Simulation summary

Compound & Space group & System & Method & Remark & Result & lab value \\
\hline
HfZr3S8 & P-42m & at 6 GPa & DFT-PBE & - & volumetric change -5.289 % & - \\
Ga$_{2}$SeS & - & ultrathin sheet, -1% biaxial strain in its plane & DFT-PBEsol & doubtful & EA 3.85 eV & - \\
indium monosulfide (InS) & Fm$\bar{3}$m & on the lattice of InSe & DFT (r2SCAN) & without LO-TO splitting & highest optical phonon frequency at Γ 46 1/cm & unstrained InS (Pnnm): highest zone-centre phonon = 317.6 cm⁻¹ (single crystal, 300 K, Raman scattering) \\
magnesium chloride (MgCl$_{2}$) & P4$_{2}$/mnm & -1% biaxial strain in the (001) plane & DFT-PBE & - & reciprocal of the direction-averaged inverse hole effective mass 1.520 m₀; strain energy E$_{s}$ 0.853 meV atom⁻¹; average in-plane stress (σ$_{xx}$ + σ$_{yy}$)/2 (tensile > 0) -0.587 GPa & - \\
bismuth chloride (BiCl$_{3}$) & C2/m & - & PBEsol+D3 & - & calculated direct gap E$_{g}$,dir 3.025 eV & - \\
CuInMn2O6 & C2/c & - & PBE+U & - & maximum site-projected spin moment 3.820 Bohr magnetons & - \\
Ag$_{4}$CuNiSb$_{2}$ & Pmm2 & - & DFT-PBE & - & average DOS within approximately ±0.2 eV of the Fermi level 0.364 states/eV per atom & - \\
Pd3Ni3GeSi2 & P-6 & +1% biaxial strain in the (0001) plane & PBE+rVV10L & - & average DOS within approximately ±0.2 eV of the Fermi level 0.266 states/eV per atom & - \\